DFT results

Task: estimate the PET-OMat-S (machine-learned potential) result for YAgGe2S4 (P2/m).
Answer: formation energy from the elements -0.7 eV/atom

Q: What does PET-OMAD-S (machine-learned potential) give for LaSc2Ga2N5 (R-3m)?
A: The elastic stiffness constant C44 is 46.73 GPa, the ν (Hill average) is 0.343, the polycrystalline P-wave velocity is 6.701 km s⁻¹, the polycrystalline shear wave velocity is 3.275 km s⁻¹ and the θD from the mean sound velocity is 483.9 K.

Task: estimate the r2SCAN+rVV10 result for VFePt2 (P4/mmm) (remark: doubtful).
Answer: average DOS within approximately ±0.2 eV of the Fermi level 0.456 states/eV per atom, avg. Fermi velocity vF 3.791 10⁵ m/s, spin polarization near EF -62.43 % and highest spin moment of any atom 3.092 μB

Measurements on YIr3B2 (C2/m) find a volume of 13.18 Å³/atom (diffraction).
Q: What does r2SCAN-L give for YIr3B2 (P6/mmm)?
A: The cell volume per atom is 14 Å³/atom.

Q: What does r2SCAN give for BaRuAs (P4/nmm) (under biaxial strain of -2% in the (001) plane)?
A: The lattice parameter along the a axis is 4.115 angstrom, the lattice parameter c is 10.09 angstrom, the density is 6.090 g cm⁻³, the average nearest-neighbor distance is 2.729 angstrom, the minimum distance from Ru to its nearest neighbors is 2.424 angstrom and the maximum distance from Ru to its first-shell neighbors is 2.424 angstrom.

Task: estimate the LDA (VWN) result for RuNiIr (I4mm).
Answer: average DOS within approximately ±0.2 eV of the Fermi level 1.333 states/eV per atom and avg. Fermi velocity vF 3.566 10⁵ m/s

Q: What does r2SCAN give for CsKP2O4 (C2)?
A: The cell volume per atom is 19 Å³/atom.

Task: estimate the HSE06 result for Ba4PI4Br (C2/m) (under biaxial strain of +0.8% in the (100) plane).
Answer: calculated energy band gap 2.4 eV

Task: estimate the r2SCAN+rVV10 result for W2IrNiCu2Al2 (P-4m2) (remark: doubtful: it includes the strain energy of another functional's geometry).
Answer: formation energy from the elements 0.0 eV/atom

Q: What does HSE06 give for TiRh2Sn (I4/mmm) (remark: doubtful: it includes the strain energy of another functional's geometry)?
A: The formation energy from the elements is -1.0 eV/atom.

Task: estimate the PBEsol result for Ta2SiC (Immm) (remark: without LO-TO splitting).
Answer: ω_max(Γ) 773 cm^-1

Q: What does TASK give for Na2CO3 (sodium carbonate) (P6_3/mcm)?
A: The calculated lowest direct bandgap is 6.503 eV.